Calculated properties

With v2-sregTM, we obtain for 2H-WSe2 in P63/mmc (+1.5% shear strain between [11-20] and [0001]) a calculated bandgap of 1.01 eV. As measured, unstrained WSe2 (layer-type, P63/mmc) has a band gap of 1.2 eV.

Calculations on CdHgTe₂ in P-4m2 (1 + 1 superlattice) with TPSSh yield a calculated bandgap of 0.57 eV.

With DFT-HSE06, we obtain for Y₆TeS₁₂ in R-3 a calculated bandgap of 0.31 eV.

With DFT-HSE06, we obtain for A15 Cr₃Si (-2.4% biaxial strain in the (110) plane) a calculated bandgap of 0.00 eV. In experiments on unstrained Cr3Si (A15, Pm-3n), the band gap is 0 eV (metallic, no gap).

With vdW-DF2, we obtain for Ba2In2O5 in Ima2 a calculated bandgap of 1.00 eV. As measured, Ba2In2O5 (Ima2) has an optical gap of 2.94 eV (at an unstated temperature, by diffuse reflectance spectroscopy, on a polycrystal).

With PBEsol+DMFT, we obtain for Ta₅Pd₂ in I4/mmm a calculated bandgap of 0.00 eV.

With DFT-HSE06, we obtain for Tl₆WO₁₂ in R-3 (on the lattice of La6WO12) a calculated bandgap of 1.32 eV.

Calculations on HfCu₂Al in Fm-3m (on the lattice of TiCu2Al) with r2SCAN+SOC yield a calculated bandgap of 0.00 eV.